First-principles data

DFT (PBE) gives Ge3Sn3N8 in Pm (+1% uniaxial strain along [001]) a volume per atom of 15 Å^3/atom.

Measurements on unstrained ScIn3 (Pm-3m) find a volume of 22.18 Å³/atom (diffraction). DFT-LDA predicts that AuCu3-type ScIn3 in Pm-3m (+2% equibiaxial strain in (001)) has a volume per atom of 22 Å^3/atom.

Experiment gives TiC (Fm-3m) a volume of 10.13 Å³/atom (diffraction). LAK gives cubic titanium(IV) carbide a volume per atom of 10 Å^3/atom.

MACE-MPA-0 (machine-learned potential) predicts that IrCoNiSi6 in I4mm (at 6 GPa) has a volume per atom of 14 Å^3/atom.